Computed values

Compound	Space group	System	Method	Atomic volume [Å3/atom]	measured
WO3	C2	-	r2SCAN meta-GGA	14.2	WO3 (P21/c): volume 13.22 Å³/atom (diffraction)
LuScSbAs	R3m	-	r²SCAN+rVV10	23.8	-
ordered Mg0.5Hg0.5Sb2	F222	-	r²SCAN+rVV10	31.1	-
Ba2Nd7P6	C2/m	-	r²SCAN+rVV10	31.0	-
Bi6TeO12	P-1	-	r2SCAN meta-GGA	16.1	-
LiAuAl2	F-43m	-	r2SCAN meta-GGA	15.3	-
Sr2LaAlGe2O9	P3m1	-	r2SCAN meta-GGA	11.0	-
β-Hf	-	-	r2SCAN meta-GGA	22.2	Hf (P63/mmc): volume 22.35 Å³/atom (diffraction)
Na2NiSi11	P42/mmc	NSP calculation	HSE06 hybrid DFT	18.9	-
V3SbO10	P4/n	-	r²SCAN+rVV10	11.5	-
Tl2Ag2HgZn3As4Se12	C2	-	r²SCANh	26.5	-
ZnSb2	P21/c	-	r2SCAN meta-GGA	31.0	-